Simulation summary

hybrid DFT (HSE06) run on Ba2MgInZn2Ga4 in C222 finished: volume per atom = 24 Å^3/atom
PET-OMAD-S (machine-learned potential) run on GaP in P-6m2 finished: volume per atom = 17 Å^3/atom [experimental value: GaP (F-43m): volume = 20.24 Å³/atom (diffraction)]
DFT (r2SCAN) run on Fe3PtNi2 in Cmmm finished: volume per atom = 12 Å^3/atom
HISS run on LaSeO3Cl in P21/m finished: volume per atom = 23 Å^3/atom
rev-vdW-DF2 run on Mg2Y2LuIn in P-3m1 finished: volume per atom = 26 Å^3/atom
HSE06+D3(BJ) run on Zr3SSe5 in P3m1 finished: volume per atom = 23 Å^3/atom
DFT (PBEsol) run on CaHfO3 in R-3 finished: volume per atom = 13 Å^3/atom
DFT (PBEsol) run on PbZn3SeTe3 in Pmm2 finished: volume per atom = 30 Å^3/atom
DFT (r2SCAN) run on ordered Ba0.5Sr0.25Ca0.25S in P2/m, uniaxial strain ε = +1.5% along [100] finished: volume per atom = 29 Å^3/atom
PET-OMat-S (machine-learned potential) run on ordered Hf0.5Ti1.5MoPt in I4mm, +2.4% equibiaxial strain in (110) finished: volume per atom = 17 Å^3/atom
hybrid DFT (HSE06) run on ZrSc7Sb4 in I-42m finished: volume per atom = 23 Å^3/atom
hybrid DFT (HSE06) run on CaInAsO in P63mc finished: volume per atom = 21 Å^3/atom
DFT (r2SCAN) run on CaRhNiSi2 in I-4m2 finished: volume per atom = 16 Å^3/atom
hybrid DFT (HSE06) run on Nb2WTiSi4 in Pmm2 finished: volume per atom = 15 Å^3/atom
DFT (PBEsol) run on HgGa4P4Te in R3m, -1.2% biaxial strain in the (0001) plane finished: volume per atom = 22 Å^3/atom
PET-MAD-S 1.6 (machine-learned potential) run on ordered In0.5Ga0.5Sb0.5As0.5 in P4/nmm finished: volume per atom = 23 Å^3/atom
HSE12s run on Ta3Mo3Ge2Si in P-62m finished: volume per atom = 15 Å^3/atom
PET-OMat-S (machine-learned potential) run on La2O2Te in I4/mmm finished: volume per atom = 23 Å^3/atom [experimental value: volume = 22.13 Å³/atom (diffraction)]
hybrid DFT (HSE06) run on LiNbO3-type ZnPbO3 finished: volume per atom = 12 Å^3/atom
hybrid DFT (HSE06) run on ordered Mg0.25Cd0.25Zn0.5S in I-42m finished: volume per atom = 22 Å^3/atom
OFR2 run on CaNbP in P4/nmm finished: volume per atom = 20 Å^3/atom
rSCAN run on YScCdAg in F-43m finished: volume per atom = 23 Å^3/atom
HSE12+SOC run on In4PSb3 in P3m1 finished: volume per atom = 32 Å^3/atom
N12 run on HfPdGe2 in P4/mmm finished: volume per atom = 16 Å^3/atom
hybrid DFT (HSE06) run on Y2PdZnO6 in R-3 finished: volume per atom = 12 Å^3/atom
MACE-MPA-0 (machine-learned potential) run on Pt4Pd6LiCu in I4/mmm finished: volume per atom = 15 Å^3/atom
CHGNet 0.3.0 (machine-learned potential) run on VAg in P4/nmm, at a pressure of 16 GPa (remark: doubtful: it relaxed to a cell whose proportions differ from the given one's by over 8%) finished: volume per atom = 14 Å^3/atom
DFT (PBEsol) run on TiPtCu2 in P4/mmm finished: volume per atom = 13 Å^3/atom
r²SCAN+D3(BJ) run on AsSCl in P21/m finished: volume per atom = 23 Å^3/atom
optB88-vdW run on ordered In0.75Ga0.25Se0.5S0.5 in R3m finished: volume per atom = 28 Å^3/atom
DFT (PBEsol) run on CoGe in P6/mmm finished: volume per atom = 13 Å^3/atom
hybrid DFT (HSE06) run on InO in I4/mmm finished: volume per atom = 18 Å^3/atom